Simulation summary

crystal	symmetry	case	method	remark	result	experimental value
NbAs₂	No. 12	Cr at the Nb position, 6.25% Cr	DFT (r2SCAN)	-	lattice constant a 9.353 Å; b 3.415 Å; cell parameter along the c axis 7.826 Å; mean dopant–neighbour distance over the 11 closest atoms 2.840 Å; change in cell volume per atom -0.574 %	-
rock salt SnSe	No. 225	Cu at the Sn position, 1 in 16	DFT (r2SCAN)	doubtful: the cells may differ in a second way, such as a distortion that only some of them made, so their differences needn't come from the stated change	lattice constant a 6.042 Å; mean dopant–neighbour distance over the 6 closest atoms 2.944 Å; change in cell volume per atom 0.732 %	-
ordered AlAs₀.₇₅Sb₀.₂₅	No. 121	Sn at the Sb position, 1 in 4	DFT (r2SCAN)	-	lattice constant a 5.782 Å; cell parameter along the c axis 11.70 Å; mean dopant–neighbour distance over the 4 closest atoms 2.649 Å; change in cell volume per atom 0.188 %	-
Al₄TeSe₂S	No. 156	I at the S position, 1 in 4	rev-vdW-DF2	-	lattice constant a 3.841 Å; cell parameter along the c axis 16.57 Å; change in cell volume per atom 2.665 %	-
AgScSe₂	No. 164	-	DFT (r2SCAN)	-	lattice constant a 3.900 Å; cell parameter along the c axis 6.625 Å	-
ordered Ge₀.₁₈₇₅Si₀.₈₁₂₅	No. 1	C at the Ge position (site 1 of 2), 1 in 6	DFT (r2SCAN)	-	lattice constant a 5.403 Å; b 6.612 Å; cell parameter along the c axis 10.11 Å; mean dopant–neighbour distance over the 4 closest atoms 1.992 Å; change in cell volume per atom -4.263 %	-
A15 Ta3Au	Pm-3n	Pd substituting for Ta, 1 in 24	DFT (r2SCAN)	-	lattice constant a 5.200 Å; mean dopant–neighbour distance over the 14 closest atoms 3.015 Å; change in cell volume per atom -0.630 %	-
AlMn₂W	No. 225	-	DFT (PBEsol)	-	lattice constant a 5.845 Å; density 10.66 g/cc; average distance from each atom to its closest neighbor 2.531 Å; smallest interatomic separation 2.531 Å	-
TaCr2	Fd-3m	Sn substituting for Ta, 1 in 8	DFT (r2SCAN)	-	lattice constant a 6.886 Å; mean dopant–neighbour distance over the 16 closest atoms 2.885 Å; change in cell volume per atom 0.168 %	-
ZrSnS3Se	Imm2	-	DFT (r2SCAN)	-	lattice constant a 7.405 Å; b 7.516 Å; cell parameter along the c axis 10.65 Å	-
PdPt₃Y₂Ge₄	No. 115	-	DFT (r2SCAN)	-	lattice constant a 4.280 Å; cell parameter along the c axis 10.05 Å	-
NbScMg₂O₆	No. 146	-	DFT (r2SCAN)	-	lattice constant a 5.202 Å; cell parameter along the c axis 14.05 Å	-
HfPo	No. 194	-	DFT (r2SCAN)	-	lattice constant a 3.758 Å; cell parameter along the c axis 8.301 Å; density 12.68 g/cc; average distance from each atom to its closest neighbor 3.002 Å; smallest interatomic separation 3.002 Å	a = 4.058, c = 6.717 Å
Ni₃Rh₃Ta₂	No. 47	-	DFT (PBEsol)	-	lattice constant a 3.773 Å; b 3.780 Å; cell parameter along the c axis 7.369 Å	-
SnInY₄C₂	No. 187	Pb at the In position, 1 in 4	DFT (r2SCAN)	-	lattice constant a 3.632 Å; cell parameter along the c axis 15.94 Å; mean dopant–neighbour distance over the 12 closest atoms 3.530 Å; change in cell volume per atom 0.128 %	-
SnCo₂Mn	No. 123	Ge at the Sn position, 12.5% Ge	DFT (PBEsol)	-	lattice constant a 4.045 Å; cell parameter along the c axis 3.117 Å; mean dopant–neighbour distance over the 14 closest atoms 2.673 Å; change in cell volume per atom -1.486 %	-
KCuHfS3	Cmcm	Nb substituting for Hf, 1 in 6	DFT (r2SCAN)	-	lattice constant a 3.712 Å; b 14.14 Å; cell parameter along the c axis 9.720 Å; mean dopant–neighbour distance over the 6 closest atoms 2.561 Å; change in cell volume per atom -0.439 %	-
mullite-type Fe₄Bi₂O₉	-	P at the O position (site 1 of 4), 1 in 18	DFT (r2SCAN)	not the ground state; doubtful: the run may have ended in a false, metastable or unconverged electronic or spin state	lattice constant a 8.137 Å; b 8.474 Å; cell parameter along the c axis 6.046 Å; mean dopant–neighbour distance over the 2 closest atoms 2.033 Å; change in cell volume per atom 1.291 %	-
Ru4Al3B2	P4/mmm	-	DFT (r2SCAN)	-	lattice constant a 8.481 Å; cell parameter along the c axis 2.929 Å	-
thortveitite-type In₂Si₂O₇	-	-	DFT (r2SCAN)	-	lattice constant a 6.650 Å; b 8.634 Å; cell parameter along the c axis 4.711 Å	a = 6.626, b = 8.604, c = 4.707 Å (single crystal, 300 K, single-crystal X-ray diffraction, on the paper's own axes)
Ni₂Co₇Fe	No. 2	-	DFT (r2SCAN)	-	lattice constant a 4.297 Å; b 4.311 Å; cell parameter along the c axis 6.548 Å	-
Ga4SeS3	C2/m	-	r2SCAN+D3(BJ)	-	lattice constant a 15.83 Å; b 3.633 Å; cell parameter along the c axis 12.57 Å	-
TaZr₃N₄	No. 166	-	DFT (r2SCAN)	-	lattice constant a 3.208 Å; cell parameter along the c axis 31.38 Å	-
TaHf₂S₅Te	No. 1	N at the S position (site 2 of 5), 1 in 20	r2SCAN+D3(BJ)	doubtful: the cells may differ in a second way, such as a distortion that only some of them made, so their differences needn't come from the stated change	lattice constant a 3.574 Å; b 6.209 Å; cell parameter along the c axis 9.538 Å; change in cell volume per atom 0.775 %	-
Nb₂PdS₂Se₄	No. 12	-	r2SCAN+rVV10	-	lattice constant a 12.37 Å; b 3.340 Å; cell parameter along the c axis 10.17 Å; density 5.859 g/cc; average distance from each atom to its closest neighbor 2.460 Å; lattice parameter β (conventional cell) 114.9 degrees	-
La2NiO4	Cmce	-	DFT (r2SCAN)	-	lattice constant a 5.469 Å; b 12.43 Å; cell parameter along the c axis 5.619 Å	a = 5.462, b = 12.561, c = 5.497 Å (diffraction, on the paper's own axes)
Ga₂SnO₄	No. 40	-	DFT (r2SCAN)	-	lattice constant a 8.458 Å; b 9.566 Å; cell parameter along the c axis 5.160 Å	-
Al₄YMg	No. 164	Au at the Mg position, 1 in 6	DFT (r2SCAN)	-	lattice constant a 5.534 Å; cell parameter along the c axis 8.714 Å; mean dopant–neighbour distance over the 16 closest atoms 3.367 Å; change in cell volume per atom 0.432 %	-
NiCoLaAs₂	-	thin film exposing the (100) face, about 8 Å thick	DFT (PBEsol)	-	lattice constant a 4.058 Å; b 10.12 Å; average distance from each atom to its closest neighbor 2.414 Å; geometric thickness (center to center of the outermost atoms) 6.625 Å	-
Sn₂Ge₉Si	No. 8	Sb at the Sn position (next to 4 Ge), 1 in 4	DFT (r2SCAN)	-	lattice constant a 21.43 Å; b 4.111 Å; cell parameter along the c axis 7.160 Å; mean dopant–neighbour distance over the 4 closest atoms 2.651 Å; change in cell volume per atom 0.871 %	-
SnGe₃SeTe₃	No. 8	-	hybrid DFT (HSE06)	-	lattice constant a 14.13 Å; b 4.191 Å; cell parameter along the c axis 7.709 Å	-
Rh₈Sr₃B₆	No. 69	N at the B position (5-fold site), 1 in 12	DFT (r2SCAN)	-	lattice constant a 5.567 Å; b 9.994 Å; cell parameter along the c axis 17.02 Å; mean dopant–neighbour distance over the 5 closest atoms 2.160 Å; change in cell volume per atom -0.287 %	-